First-principles data

GGA-PBEsol predicts that RbK₄AgO₂Te (No. 123) has an arithmetic mean of the Voigt and Reuss shear moduli of 11.08 GPa, a Hill-averaged Young's modulus of 28.77 GPa, an elastic stiffness constant C11 of 42.43 GPa, an elastic stiffness constant C12 of 10.22 GPa, an elastic stiffness constant C13 of 14.17 GPa and an elastic stiffness constant C33 of 53.92 GPa.
HSE06+BSE gives Na2SrPbCl6 (R3) an Eb^exc of the direct-exciton ground state of 1.059 eV, an optical gap (lowest bright exciton) of 4.301 eV and a real part of the complex refractive index at 589 nm with excitonic effects of 1.966.
HSE gives TiMo2Al2 (P4/mbm) a calculated energy gap of 0.00 eV.
HISS predicts that Sr₂CuIn₃ (No. 8) (lattice parameters set to Sr₂AuIn₃ values) has a calculated energy gap of 0.00 eV.
GGA-PBEsol predicts that SrRu₂S₄O₂ (No. 5) (-2% (001) biaxial strain) has a mean density of states in a window of roughly ±0.2 eV centred on EF of 0.528 states/eV per atom, a strain energy Es of 7.278 meV/atom and a mean in-plane stress (negative in compression) of -3.122 GPa.
PET-OMat-S (machine-learned potential) predicts that MgMoCu₂ (No. 123) has a formation energy from the elements of 0.13 eV/atom.
PET-OMat-S (machine-learned potential) predicts that NbZr₂C (No. 63) ((010) biaxial strain, ε∥ = +3%, ε⊥ = 0) has a strain energy Es of 28.44 meV/atom and a mean in-plane stress (negative in compression) of 8.403 GPa.
r2SCAN+rVV10 predicts that tetragonal lead monoxide has an a-axis length of 3.979 angstrom, a unit-cell parameter c of 5.011 angstrom, a calculated density of 9.345 g/cm3 and an average nearest-neighbor distance ⟨dNN⟩ of 2.315 angstrom. In the lab, PbO (P4/nmm) shows a = 3.97, c = 5.02 Å (α, tetragonal) and a density of 9.35 g/cm³ (red, tetragonal (litharge), 303 K, X-ray).
GGA-PBEsol gives BeCd₂ZnTe₄ (No. 160) a volume of 29.4 Å³/atom.
SG4 predicts that Ag₂AsS₃ (No. 44) has a mean density of states in a window of roughly ±0.2 eV centred on EF of 0.469 states/eV per atom.
optB88-vdW predicts that BaRh₂Ga₃ (No. 191) (remark: doubtful: it includes the strain energy of another functional's geometry) has a formation energy from the elements of -0.54 eV/atom.
MS-PBEl predicts that Mg₃Pt₂ZnSi₂ (No. 156) has a calculated energy gap of 0.00 eV.
TPSS predicts that BeGePAs (Cc) (remark: doubtful: it includes the strain energy of another functional's geometry) has a formation energy from the elements of -0.25 eV/atom.
MS-B86bl gives SrLaAg₂Ga₂ (No. 164) a volume of 25.5 Å³/atom.
PET-OMat-S+D3(BJ) (machine-learned potential) gives Cs2AgAuTe2 (P-6m2) (-1% uniaxial strain along [0001]) a wavenumber of the lowest-lying optical phonon at the Brillouin zone centre (negative if imaginary) of 32.80 1/cm.
HSE predicts that antifluorite sodium selenide has a calculated energy gap of 3.05 eV.
GGA-PBEsol predicts that LaInSiSn (Pmmm) has a mean density of states in a window of roughly ±0.2 eV centred on EF of 0.508 states/eV per atom, a mean carrier speed at the Fermi energy of 6.920 10⁵ m/s, an arithmetic mean of the Voigt and Reuss shear moduli of 37.20 GPa, a Hill-averaged Young's modulus of 94.51 GPa, a polarization-averaged intraband plasma energy of 6.646 eV and an orientationally averaged ρλ figure of merit of 10.69 10⁻¹⁶ Ω m².
HSE predicts that LuY₄ (No. 87) (lattice parameters set to LaY₄ values) has a calculated energy gap of 0.00 eV.
MACE-MPA-0 (machine-learned potential) gives Nb₄B₂SnTe (No. 187) (uniaxially strained by +2.4% along [112̄0], zero transverse strain) (remark: without LO-TO splitting) a highest optical phonon frequency at Γ of 459 1/cm.
WC gives L12 Ni₃Pd a mean density of states in a window of roughly ±0.2 eV centred on EF of 1.648 states/eV per atom, a mean carrier speed at the Fermi energy of 2.586 10⁵ m/s, a spin polarization near EF of -77.59 % and a largest atomic spin magnetic moment of 0.744 Bohr magnetons.
r2SCAN+D3(BJ)+SOC predicts that HgCd₂S₂Te (No. 156) has a volume of 28.0 Å³/atom.
r2SCAN+rVV10 gives ZrMoSe3Te (P3m1) (at 4 GPa) an a-axis length of 3.442 angstrom, a unit-cell parameter c of 12.91 angstrom, a calculated density of 6.915 g/cm3 and an average nearest-neighbor distance ⟨dNN⟩ of 2.628 angstrom.
HISS predicts that molybdenum phosphide (MoP) (No. 63) has a volume of 13.5 Å³/atom. In the lab, MoP (P-6m2) shows a volume of 14.35 Å³/atom (diffraction).
MS-B86bl predicts that Zr2AlN (R-3m) (on the lattice of Ti2AlN) has a mean density of states in a window of roughly ±0.2 eV centred on EF of 0.291 states/eV per atom and a mean carrier speed at the Fermi energy of 5.343 10⁵ m/s.